First-principles data

When TiPt6Al (Fm-3m, no. 225) is calculated with r²SCAN, the V/N is 14.9 Å^3/atom.

When La2Rh2Au (Cmmm, no. 65) is calculated with r²SCAN, the V/N is 23.2 Å^3/atom.

We ran r²SCAN on Cs2TcCl6 (Fm-3m) and found that its V/N is 30.9 Å^3/atom.

When MnGa2Se4 (I-4) is calculated with r²SCAN+rVV10, the V/N is 24.6 Å^3/atom. In experiments on it, the volume is 24.76 Å³/atom (diffraction).

We ran r²SCAN on BaSi6N8 (Imm2, no. 44) and found that its V/N is 12.0 Å^3/atom.

We ran r²SCAN on zabuyelite (Li2CO3) (C2/c) and found that its V/N is 9.6 Å^3/atom. As measured, it has a volume of 9.74 Å³/atom (diffraction).

When NaCuZn2F7 (C2/c, no. 15) is calculated with r²SCAN+U+rVV10, the V/N is 11.8 Å^3/atom.

We ran r²SCAN on Cs2B12I12 (R-3) and found that its V/N is 32.2 Å^3/atom.

When Ag3TaS4 (P-43m, no. 215) is calculated with r²SCAN+rVV10, the V/N is 27.2 Å^3/atom.

When MnAlB4 (P6/mmm) is calculated with r²SCAN, the V/N is 8.4 Å^3/atom.

We ran r²SCAN on ZnGaPS (Pmm2, no. 25) and found that its V/N is 20.1 Å^3/atom.

We ran r²SCAN+rVV10 on Mg2Ga2Se5 (P-3m1) and found that its V/N is 23.2 Å^3/atom.

When Ba2CaMgAl2F14 (C2/c, no. 15) is calculated with r²SCAN, the V/N is 12.8 Å^3/atom. Experimentally, it has a volume of 12.85 Å³/atom (diffraction).

We ran r²SCAN on La5AsS4 (Immm, no. 71) and found that its V/N is 26.4 Å^3/atom.

When Ti3MoGa2 (P-3m1, no. 164) is calculated with r²SCAN, the V/N is 15.5 Å^3/atom.

When K8Sb2Se (P3m1) is calculated with r²SCAN, the V/N is 38.6 Å^3/atom.